Computed values

According to HSE06+D3(BJ), ZrTa2VS8 (P2/m) has a mean density of states in a window of roughly ±0.4 eV centred on EF of 0.176 states/eV per atom, a spin polarization P close to the Fermi level of -3.79 % and a largest single-site spin moment (m_max) of 1.786 μB. According to DFT-HSE06, Ni2AgS4 (P2/m) has a mean density of states in a window of roughly ±0.4 eV centred on EF of 0.105 states/eV per atom. At the DFT (LDA) level, Pt3NiTe8 (R-3m) (lattice parameters set to Pt3NiSe8 values) shows a mean density of states in a window of roughly ±0.4 eV centred on EF of 0.482 states/eV per atom. At the r2SCAN+rVV10 level, Ti2VMoSe8 (Pmm2) shows a mean density of states in a window of roughly ±0.4 eV centred on EF of 0.459 states/eV per atom. At the DFT (LDA) level, HfZrNb2Ga2 (I4mm) shows a mean density of states in a window of roughly ±0.4 eV centred on EF of 0.775 states/eV per atom. At the DFT-r2SCAN level, Hf2ZrNbO8 (C2/m) shows a mean density of states in a window of roughly ±0.4 eV centred on EF of 0.447 states/eV per atom. In the lab, unstrained UAu2 (P6/mmm) shows an ordered moment of 1 μB (for U, 2 K, magnetometry and neutron diffraction). According to DFT-r2SCAN, UAu2 (Cmmm) (+3% biaxial strain in the (001) plane, other dimensions held) has a mean density of states in a window of roughly ±0.4 eV centred on EF of 0.911 states/eV per atom, a largest single-site spin moment (m_max) of 2.745 μB, a strain energy per atom of 33.88 meV atom⁻¹ and an average of the two in-plane principal stresses (tension taken as positive) of 8.062 GPa. According to DFT-PBEsol, WCrNi6 (Pmm2) (+2% uniaxial strain along [010]) has a mean density of states in a window of roughly ±0.4 eV centred on EF of 0.974 states/eV per atom, a largest single-site spin moment (m_max) of 1.495 μB, a strain energy per atom of 4.369 meV atom⁻¹ and a uniaxial normal stress (compression negative) of 5.933 GPa. According to SCAN+rVV10, Zn3Sn3Se5Te (C2/m) has a mean density of states in a window of roughly ±0.4 eV centred on EF of 0.234 states/eV per atom. At the DFT-HSE06 level, Ta2MoSi2C5 (P3m1) (P3m1 order with 21% unlike pairs) shows a mean density of states in a window of roughly ±0.4 eV centred on EF of 0.286 states/eV per atom. According to DFT-HSE06, MnGe2 (I4/mcm) has a mean density of states in a window of roughly ±0.4 eV centred on EF of 0.340 states/eV per atom, a spin polarization P close to the Fermi level of -14.89 % and a largest single-site spin moment (m_max) of 2.920 μB. According to PBEsol+SOC, AgP2VS6 (P2/c) has a mean density of states in a window of roughly ±0.4 eV centred on EF of 0.289 states/eV per atom, a largest single-site spin moment (m_max) of 1.725 μB and a largest single-atom μ_orb (magnitude) of 0.024 μB. At the r2SCAN+D3(BJ) level, ZrTi4Se10 (P-3m1) (at 4 GPa) shows a mean density of states in a window of roughly ±0.4 eV centred on EF of 0.296 states/eV per atom. At the DFT-PBEsol level, SrCaCu4O6 (Pmm2) shows a mean density of states in a window of roughly ±0.4 eV centred on EF of 0.293 states/eV per atom. According to DFT-PBEsol, orthorhombic CaVO3 (Pnma) (at 4 GPa) has a mean density of states in a window of roughly ±0.4 eV centred on EF of 0.359 states/eV per atom, a spin polarization P close to the Fermi level of 11.71 % and a largest single-site spin moment (m_max) of 0.174 μB. According to DFT-PBEsol, Ba2Pd3As3 (Immm) has a mean density of states in a window of roughly ±0.4 eV centred on EF of 0.392 states/eV per atom. At the optB88-vdW level, TaNb3As4Se4 (C2) shows a mean density of states in a window of roughly ±0.4 eV centred on EF of 0.617 states/eV per atom. At the rVV10 level, SmS2 (Pbcm) shows a mean density of states in a window of roughly ±0.4 eV centred on EF of 1.698 states/eV per atom, a spin polarization P close to the Fermi level of 88.06 %, a largest single-site spin moment (m_max) of 5.151 μB and a total energy with respect to the P21/c structure of 113.0 meV atom⁻¹. At the DFT-HSE06 level, BaSrPdAg3Ga4 (I2_12_12_1) (+3% [001] uniaxial strain) shows a mean density of states in a window of roughly ±0.4 eV centred on EF of 0.453 states/eV per atom, a strain energy per atom of 1.344 meV atom⁻¹ and a uniaxial normal stress (compression negative) of 0.443 GPa. According to N12-SX, Hf3ZrSe3Te5 (P3m1) (1 GPa) has a mean density of states in a window of roughly ±0.4 eV centred on EF of 0.139 states/eV per atom. According to SCAN+rVV10, Ge7SiC4 (P3m1) has a mean density of states in a window of roughly ±0.4 eV centred on EF of 0.162 states/eV per atom. According to DFT-r2SCAN, PdSn (P21/m) has a mean density of states in a window of roughly ±0.4 eV centred on EF of 0.351 states/eV per atom. According to DFT (LDA), ScZr3Co8 (R3m) has a mean density of states in a window of roughly ±0.4 eV centred on EF of 1.266 states/eV per atom. According to DFT-r2SCAN, Ag4TeSe2 (P1) (-1% uniaxial strain along [100]) has a mean density of states in a window of roughly ±0.4 eV centred on EF of 0.113 states/eV per atom.